Computed values

GW (G₀W₀@HSE06) predicts that lanthanum niobate (LaNbO₄) in I4₁/a (+1.5% uniaxial strain along [001]) has a computed minimum direct band gap of 6.611 eV. In the lab, unstrained LaNbO4 (monoclinic fergusonite, C2/c) shows a band gap of 4.35 eV (powder, UV-vis diffuse reflectance).
HSE06 gives calcium metaphosphate (CaP₂O₆) in C2/m a computed minimum direct band gap of 7.218 eV.
M06-HF predicts that MgZn₂S₂Te in P3m1 has a computed minimum direct band gap of 6.532 eV.
TASK gives GaAlBP₃ in P3m1 (+1.5% biaxial strain in the (0001) plane) a computed minimum direct band gap of 1.561 eV.
r²SCAN gives YAlF₆ in Fm-3m a computed minimum direct band gap of 8.172 eV.
r2SCANh gives MgGaTlSe₂Te₂ in C2 (+4.5% shear strain between [001] and [010]) a computed minimum direct band gap of 1.336 eV.
DD-RSH-CAM gives HRhS₂ in Pmn2₁ (-1% biaxial strain in the (010) plane) a computed minimum direct band gap of 1.784 eV.
DD-RSH-CAM gives MgHg₂Zn₂Te₅ in Imm2 a computed minimum direct band gap of 1.351 eV.
revTPSS gives B₄CO₄ in I-4 (at 2.5 GPa) a computed minimum direct band gap of 5.796 eV.
PBE0 predicts that CsAcSe₂ in P6₃/mmc (+1.6% biaxial strain in the (11-20) plane) has a computed minimum direct band gap of 4.147 eV.
PBE0-1/3 predicts that ZrSi2C3 in Imm2 has a computed minimum direct band gap of 2.317 eV.
HSE06 predicts that HgMg₃Se₃Te in P3m1 (+1.2% biaxial strain in the (11-20) plane) has a computed minimum direct band gap of 1.166 eV, an energy difference ΔE with respect to the unstrained lattice of 1.699 meV atom⁻¹ and an average in-plane normal stress (+ tensile, − compressive) of 0.802 GPa.
GW (G₀W₀@PBE) predicts that Al₃BN₂P₂ in P-4m2 has a computed minimum direct band gap of 1.271 eV.
PBEsol gives Li₃NbS₃Te in R3m (-2% biaxial strain in the (0001) plane) a computed minimum direct band gap of 2.474 eV.
r²SCAN gives CrVO4-type indium phosphate in Cmcm a computed minimum direct band gap of 3.565 eV.
SG4 gives In₃GaTe₄ in R3m a computed minimum direct band gap of 0.152 eV.